Simulation summary

When L12 Rh3Zr in Pm-3m, cubic is calculated with r2SCAN+D4, the lattice constant a is 3.919 Å. Experiment gives Rh3Zr (Pm-3m) a = 3.927 Å. We ran OFR2 on PbO-type FeSe and found that its lattice constant a is 3.783 Å and its lattice constant c is 5.857 Å. Experimentally, it has a = 3.771, c = 5.52 Å (tetragonal P4/nmm, single crystal, 300 K, X-ray diffraction).